Simulation summary

Compound & Space group & System & Theory & Remark & Volume [Å³ per atom] & lab value \\
\hline
3R-molybdenum ditelluride & R3m & (0001) biaxial strain, ε = +3% & r2SCAN+rVV10 & - & 27 & unstrained MoTe2 (P63/mmc): volume 24.96 Å³/atom (diffraction) \\
orthorhombic WMoAl$_{2}$ & Pmmm & - & revTPSS & - & 15 & - \\
tetragonal SnGeSi$_{6}$ & P$\bar{4}$2m & - & GFN1-xTB (tight binding) & - & 23 & - \\
orthorhombic Pb$_{2}$HfTiO$_{6}$ & Imm2 & at p = 4 GPa & HSE06 hybrid DFT & - & 14 & - \\
Cu2Sb-type manganese aluminum germanide & - & +2% uniaxial deformation along [001] & r2SCAN meta-GGA & - & 15 & unstrained MnAlGe (P4/nmm): volume 15.15 Å³/atom (diffraction) \\
Ni3Sn4 & C2/m & at 5 GPa & DFT-LDA & - & 16 & Ni3Sn4 (C2/m) at ambient pressure: volume 17.86 Å³/atom (diffraction) \\
monoclinic SnSi$_{2}$Ge$_{3}$N$_{8}$ & Pm & - & r2SCAN meta-GGA & - & 12 & - \\
La6AlInC2 & Fm-3m & - & AM05 & - & 27 & - \\
monoclinic InGaPSb & Cm & - & GGA-PBEsol & - & 27 & - \\
BiGeTe2 & R-3m & - & vdW-DF2 & - & 35 & - \\
AlB2N3 & P-4m2 & +0.5% biaxial strain in the (001) plane & PET-OMAD-S (machine-learned potential) & - & 7 & - \\
cubic NaBaScWO$_{6}$ & F$\bar{4}$3m & - & vdW-DF2 & - & 14 & - \\
TiNb2Mn & Immm & - & DFT-LDA & - & 15 & - \\
Pt2 Rh1 Sc1 & No. 123 & +1% uniaxial strain parallel to [100] & OFR2 & - & 15 & - \\
tetragonal In$_{4}$Ge$_{2}$TeS & I$\bar{4}$ & - & r2SCAN+rVV10 & - & 30 & - \\
WMoO4 & R3m & - & r2SCAN+rVV10 & - & 11 & - \\
hexagonal hafnium monosulfide & P6$_{3}$/mmc & - & GGA-PBEsol & - & 16 & - \\
TaP & I41md & - & DFT-LDA & - & 15 & - \\
rhombohedral Ge$_{7}$S$_{5}$SeTe & R3m & - & PBE0 & doubtful: it relaxed to a cell whose proportions differ from the given one's by over 8% & 23 & - \\
BaSr2O3 & P-3m1 & - & GGA-PBEsol & - & 18 & - \\
trigonal K$_{3}$HCl$_{2}$ & P$\bar{3}$m1 & -1.5% uniaxial deformation along [11$\bar{2}$0] & PET-OMat-S (machine-learned potential) & - & 30 & - \\
orthorhombic Hf$_{3}$SnO$_{8}$ & Immm & - & r2SCAN meta-GGA & - & 12 & - \\
monoclinic Ta$_{2}$NbRu$_{6}$Pt$_{3}$ & C2/m & at p = 6 GPa & r2SCAN+rVV10+SOC & - & 14 & - \\
tetragonal Hf$_{2}$Ge & I4/mcm & -1% uniaxial deformation along [110] & PET-MAD-S 1.6 (machine-learned potential) & - & 19 & - \\